Computed values

Within PET-OMAD-S (machine-learned potential), rhombohedral GaTlPAs (space group R3m) is found to have a volume of 24.9 Å³ per atom.
Experiment gives unstrained LuOs3B2 (P6/mmm) a volume of 13.16 Å³/atom (diffraction). Within DFT (r2SCAN), LuOs3B2 (space group P6/mmm) (+0.8% biaxial strain in the (10-10) plane) is found to have a volume of 13.2 Å³ per atom.
Within PET-OMat-S (machine-learned potential), orthorhombic WTa2ZrC4 (space group Cmmm) (+1% biaxial strain in the (010) plane) is found to have a volume of 11.6 Å³ per atom.
Within PBE+U, trigonal FeKGeO4 (space group P31c) is found to have a volume of 17.2 Å³ per atom.
trigonal AlInN2 (space group P3m1) (+0.75% uniaxial strain along [1-100]) was studied in PBE+D3(BJ), where its volume equals 13.1 Å³ per atom.
Within LAK, cubic TaSrSbO6 (space group F-43m) is found to have a volume of 13.7 Å³ per atom.
Within PBE+D3(BJ), Al2TeSe (space group R3m) is found to have a volume of 27.4 Å³ per atom.
monoclinic GeSi2O6 (space group C2) (+1% uniaxial strain along [001]) was studied in PET-OMAD-S (machine-learned potential), where its volume equals 13.2 Å³ per atom.